Computed values

AuCuSn2, (10-10) film, about 7 Å thick, with In for the outermost Sn | revPBE | electronic DOS in a window of about ±0.2 eV centered on the Fermi energy 0.427 states/eV per atom
PtS4Sn [C2/m, No. 12], As dopant on a S site (AsS) (next to 2 Pt and 1 Sn), 1 in 24 | r2SCAN+D3(BJ) | length of lattice vector a 12.79 Å | lattice constant b 3.617 Å | lattice parameter c 6.264 Å | average distance from the dopant site to its 3 nearest neighbors 2.541 Å | relative change in volume per atom -0.913 %
Li2BiNbO6 [R-3], W substituting for Nb, 1 in 4 | WC | theoretical maximum gap around the Fermi energy 0.855 eV | theoretical HOMO-LUMO gap 0.000 eV
PdPtSi2 (100) surface [Pmn2_1, No. 31], 7.1 Å film | PET-OMat-S (machine-learned potential) | surface energy per unit area 1.31 J m-2
Pb2SSe [P4/nmm, No. 129] | r2SCAN | length of lattice vector a 4.298 Å | lattice parameter c 12.18 Å | crystallographic density Dx 7.758 g/cc | average distance from each atom to its closest neighbor 2.992 Å | shortest interatomic distance 2.960 Å
GeHf3O8 [C2/m, No. 12] | MACE-MPA-0+D3(BJ) (machine-learned potential) | formation enthalpy -3.24 eV per atom
AlO6Y3 (010) surface [Cm, No. 8], 6.9 Å film | revPBE | EA 1.11 eV
Al4As2PSb [Cm, No. 8] | PBEsol | V/N 23.7 Å³/atom
matlockite-type BrFPb (100) surface, 4.1 Å film | HSE06@PBE | theoretical band-gap energy 4.45 eV
famatinite (Cu3S4Sb), neutral vacant Cu site (VCu) (site 1 of 2), 32-atom cell, from the pure elements | r2SCAN | formation energy 0.74 eV
AsGaInN [R3m, No. 160], neutral In-on-As antisite defect (InAs), 28-atom cell, from the pure elements | PET-MAD-S 1.6 (machine-learned potential) | formation energy 2.74 eV
yttrium orthoniobate [P2_1, No. 4] | MACE-MPA-0 (machine-learned potential) | V/N 12.5 Å³/atom [expt.: YNbO4 (C2/c): volume = 12.22 Å³/atom (diffraction)]
iron orthotantalate [C2/m, No. 12] | PBEsol | largest atomic spin magnetic moment 4.017 Bohr magnetons [expt.: FeTaO4 (P42/mnm): ordered moment = 2.96 μB (for Fe, 77 K)]
double perovskite Cs2AgInF6 [Fm-3m], (110) surface, 12.7 Å film | PBEsol | theoretical band-gap energy 2.08 eV
C2CdO6Zn [R-3, No. 148] | PBE+D3(BJ) | theoretical band-gap energy 3.37 eV
InNaTe2 (101) surface [I4/mcm, No. 140], 8.1 Å film | PBE0@PBE | VBM depth below vacuum 5.76 eV